Computed values

rev-vdW-DF2 run on CoFeNi2 [No. 47] (remark: not the ground state) finished: magnetization M = 0.0 μB per atom
PBEsol+U run on CoF2 [No. 136], -2.4% biaxial strain parallel to (001) finished: magnetization M = 0.0 μB per atom
revTPSS run on BaBiFeO6Sr [No. 216], at p = 8 GPa (remark: not the ground state) finished: magnetization M = 0.3 μB per atom
WC run on TiVO4, sheet, -0.75% uniaxial strain in its plane, at right angles to a shortest lattice vector finished: magnetization M = 0.2 μB per atom
PBE+D2 run on O2V [No. 87] finished: magnetization M = 0.3 μB per atom
GGA-PBEsol run on CuMnRhSn [No. 216], at p = 15 GPa finished: magnetization M = 0.9 μB per atom
r²SCAN run on O6RuSnSr2 [No. 123] finished: magnetization M = 0.2 μB per atom
DFT-LDA run on CoLaO3 [No. 74], -1.5% biaxial strain parallel to (010) finished: magnetization M = 0.0 μB per atom [measured: CoLaO3 (phase not stated): saturation moment per atom = 0.14 μB (epitaxial film under tensile strain)]
GGA-PBEsol run on Fe2MnSi [No. 225] finished: magnetization M = 0.8 μB per atom [measured: saturation moment per atom = 0.583 μB (L2_1)]
GGA-PBEsol run on CrN5Nb2Ta2 [No. 12] finished: magnetization M = 0.3 μB per atom
GGA-PBEsol run on Co2FePd [No. 47] finished: magnetization M = 1.6 μB per atom
PBE+U run on CrGeLi2O5 [No. 31] finished: magnetization M = 0.2 μB per atom
PBE+U run on Mn2O7Rb6 [No. 14] finished: magnetization M = 0.0 μB per atom
GGA-PBEsol run on Mn2Ti2VZn3 [No. 38], +3% (001) biaxial strain, out-of-plane dimension fixed (remark: doubtful) finished: magnetization M = 0.5 μB per atom
GGA-PBEsol run on CoFePd2 [No. 10] finished: magnetization M = 1.3 μB per atom
r²SCAN run on BaFePO5 [C2] finished: magnetization M = 0.2 μB per atom
GGA-PBE run on BIn3Mn5 [No. 193] finished: magnetization M = 1.6 μB per atom
SCAN run on CoO6Sr2W [No. 225] finished: magnetization M = 0.3 μB per atom
DFT-LDA run on CNNi8 [No. 225] finished: magnetization M = 0.2 μB per atom
GGA-PBE run on CrSb2 [No. 34], -3.6% axial strain in the [010] direction finished: magnetization M = 0.0 μB per atom [measured: unstrained CrSb2 (I4/mcm): saturation moment per atom = 0.4 μB (saturation moment)]
GGA-PBEsol run on Ta5Co11 [P4mm] finished: magnetization M = 0.2 μB per atom
r²SCAN run on BaFe2P2O8 [P-1] finished: magnetization M = 0.0 μB per atom
GGA-PBEsol run on CoFe2H6Y [No. 38] finished: magnetization M = 0.3 μB per atom
GGA-PBE run on Co2GeMn [No. 225] finished: magnetization M = 1.3 μB per atom [measured: saturation moment per atom = 1.27 μB (magnetisation measurement)]